First-principles data

According to MACE-MPA-0 (machine-learned potential), KBiHf2O6 (C2/m) has a volume per atom of 18.6 Å3/atom.
At the MACE-MPA-0 (machine-learned potential) level, YAuS2O8 (Amm2, #38) shows a volume per atom of 15.2 Å3/atom.
According to PW91, SrCaCu2O4 (I4/mmm, #139) (-1% equibiaxial strain in (001)) has a volume per atom of 12.7 Å3/atom.
At the AM05 level, fluorite-type PtSn2 (Fm-3m) shows a volume per atom of 22.3 Å3/atom. When PtSn2 (Fm-3m) is measured, the volume is 22.25 Å³/atom (diffraction).
At the revPBE+D3 level, InGaN2 (R3m) (+0.75% biaxial strain in the (0001) plane) shows a volume per atom of 14.0 Å3/atom.
At the r2SCAN meta-GGA level, ordered Na0.25K0.75H (Pmmm, #47) shows a volume per atom of 20.4 Å3/atom.
At the DFT (PBEsol) level, cubic Na3SbS4 (+2% uniaxial strain parallel to [111]) shows a volume per atom of 22.4 Å3/atom. In experiments on unstrained Na3SbS4 (P-421c), the volume is 23.39 Å³/atom (diffraction).
At the DFT (PBEsol) level, ordered Ge1.5Si1.5N4 (Pm, #6) (-2% equibiaxial strain in (001)) shows a volume per atom of 11.3 Å3/atom.